{"compound": "Sc₃InAl₂N₆", "space_group": "P4mm", "system": "+0.8% (001) biaxial strain", "method": "PBE0", "calculated band gap [eV]": 2.25}
{"compound": "rocksalt ZrN", "system": "under biaxial strain of +2% in the (001) plane, other dimensions fixed", "method": "PBEsol", "mean distance to the nearest neighbour [Å]": 2.276, "shortest distance from N to its first shell of neighbours [Å]": 2.276, "longest distance from N to its first shell of neighbours [Å]": 2.321}
{"compound": "AuLuSSe", "space_group": "R3m", "method": "PBE", "formation energy [eV per atom]": -1.00}
{"compound": "In₂TlGaTe₄", "space_group": "I222", "system": "-2.4% (100) biaxial strain", "method": "PBEsol", "energy relative to the unstrained cell [meV/atom]": 6.351, "mean in-plane stress, positive in tension [GPa]": -1.284}
{"compound": "LiCoOSe", "space_group": "R3m", "method": "PBEsol", "lattice constant a [Å]": 3.148, "lattice constant c [Å]": 17.28, "density [g/cm³]": 5.402, "mean distance to the nearest neighbour [Å]": 2.078, "shortest distance from Co to its first shell of neighbours [Å]": 2.136, "longest distance from Co to its first shell of neighbours [Å]": 2.234}
{"compound": "GeSiCSn", "space_group": "Pmm2", "method": "PBE", "lattice constant a [Å]": 3.179, "lattice constant b [Å]": 4.037, "lattice constant c [Å]": 5.831, "density [g/cm³]": 5.135, "mean distance to the nearest neighbour [Å]": 2.127}
{"compound": "cubic perovskite KNiF₃", "system": "+0.8% (001) biaxial strain", "method": "CHGNet 0.3.0+D3(BJ) (machine-learned potential)", "remark": "without LO-TO splitting", "highest zone-center phonon frequency [cm⁻¹]": 298, "experiment": "unstrained KNiF3 (Pm-3m): highest zone-centre phonon 447.5 cm⁻¹ (infrared reflectivity fit)"}
{"compound": "palladosilicide (Pd₂Si)", "system": "pressurized to 5 GPa", "method": "PBEsol", "lattice constant a [Å]": 6.444, "lattice constant c [Å]": 3.390, "density [g/cm³]": 9.844, "mean distance to the nearest neighbour [Å]": 2.445, "experiment": "Pd2Si (C22, P-62m) at ambient pressure: a = 6.48, c = 3.42 Å; Pd2Si (hexagonal, large cell, P-62m) at ambient pressure: density 9.46 g/cm³"}
{"compound": "4H-SiC", "space_group": "P63mc", "system": "started as P63mc (form 2)", "method": "r²SCAN", "calculated band gap [eV]": 2.61, "experiment": "band gap 3.23 eV (4H, approximate)"}
{"compound": "HfZrO4", "space_group": "Pmmn", "system": "+1.6% biaxial strain in the (001) plane", "method": "HSE06@PBE", "calculated smallest direct gap [eV]": 6.056}
{"compound": "HfSiC₂", "space_group": "P6₃mc", "method": "PET-OMat-S+D3(BJ) (machine-learned potential)", "elastic constant C44 [GPa]": 20.58, "Poisson's ratio (Hill average)": 0.373, "longitudinal speed of sound in a polycrystal [km/s]": 5.527, "transverse speed of sound in a polycrystal [km/s]": 2.490, "elastic Debye temperature [K]": 355.0}
{"compound": "ScTaC₂", "space_group": "R3̄m", "method": "r²SCAN", "remark": "without LO-TO splitting", "highest zone-center phonon frequency [cm⁻¹]": 725}
{"compound": "Sc₅InN₆", "space_group": "P2/m", "system": "+1.6% (001) biaxial strain", "method": "PBE", "volume [Å³ per atom]": 12.0}
{"compound": "orthorhombic FeSe", "space_group": "Cmme", "system": "+0.75% (001) biaxial strain", "method": "LDA", "density of states within about 0.4 eV of the Fermi level [states/eV per atom]": 0.729, "largest spin moment on one atom [μB]": 1.685}
{"compound": "TaNb₃Co₈", "space_group": "P4̄m2", "system": "-1% (001) biaxial strain", "method": "PBE", "volume [Å³ per atom]": 12.6}
{"compound": "Ni2Ge", "space_group": "Pnma", "system": "-2.25% biaxial strain in the (001) plane", "method": "PBEsol", "density of states within about 0.4 eV of the Fermi level [states/eV per atom]": 0.495, "energy relative to the unstrained cell [meV/atom]": 9.819, "mean in-plane stress, positive in tension [GPa]": -5.505}
{"compound": "TaNbCo₄", "space_group": "P6̄m2", "system": "spin-paired calculation", "method": "PBE", "density of states within about 0.4 eV of the Fermi level [states/eV per atom]": 1.517, "energy relative to the ferromagnetic start [meV per Co atom]": 2.20}
{"compound": "La₂GaAlO₆", "space_group": "P4/mcc", "method": "PBE+D3(BJ)", "remark": "doubtful: it includes the strain energy of another functional's geometry", "energy relative to the I4/m order [meV/atom]": 2.383}
{"compound": "InGa₂AlSb₄", "space_group": "R3m", "method": "PBEsol", "formation energy [eV per atom]": -0.09}
{"compound": "GeSb₂S₄", "space_group": "R3m", "system": "-0.8% (0001) biaxial strain", "method": "LDA", "volume [Å³ per atom]": 21.4}
{"compound": "SnSi₂O₆", "space_group": "C2", "system": "pressurized to 9 GPa", "method": "PET-OMat-S (machine-learned potential)", "volume [Å³ per atom]": 12.0}
{"compound": "AlTaO4", "space_group": "C2/c", "system": "+2.25% biaxial strain in the (001) plane", "method": "PBEsol", "volume [Å³ per atom]": 9.6, "experiment": "unstrained AlTaO4 (C2/m): volume 11.73 Å³/atom (diffraction)"}
{"compound": "ScBN₂", "space_group": "Aem2", "method": "r²SCAN+rVV10", "volume [Å³ per atom]": 9.7}
{"compound": "wurtzite CdTe", "method": "r²SCAN", "volume [Å³ per atom]": 35.3, "experiment": "CdTe (F-43m): volume 34.01 Å³/atom (diffraction)"}
{"compound": "Nd2CuO4", "space_group": "I4/mmm", "method": "HSE06", "net magnetic moment [μB per atom]": 0.79}
{"compound": "NaLiTaNbO6", "space_group": "R3", "method": "PBEsol", "formation energy [eV per atom]": -2.66}
{"compound": "Al₂PSb", "space_group": "F4̄3m", "method": "LDA", "remark": "doubtful: it includes the strain energy of another functional's geometry", "energy relative to the P-4m2 order [meV/atom]": 14.97}
{"compound": "ZrPtS₂Se₂", "system": "nanosheet, +1.5% in-plane uniaxial strain perpendicular to the shortest lattice vector", "method": "HSE06@PBE", "calculated smallest direct gap [eV]": 1.564}
{"compound": "Mn₂FeNi", "space_group": "P4/mmm", "system": "-1.5% (100) biaxial strain", "method": "PBE", "net magnetic moment [μB per atom]": 1.82}
{"compound": "Nb4SiCN2", "space_group": "C2/m", "system": "+1.5% biaxial strain in the (001) plane", "method": "PBE", "volume [Å³ per atom]": 13.9}
{"compound": "TiHfC₂", "space_group": "P6₃mc", "method": "PBE", "formation energy [eV per atom]": -0.43}
{"compound": "LaAg₅", "space_group": "P6/mmm", "method": "RPBE", "density of states at the Fermi level [states/eV per atom]": 0.528}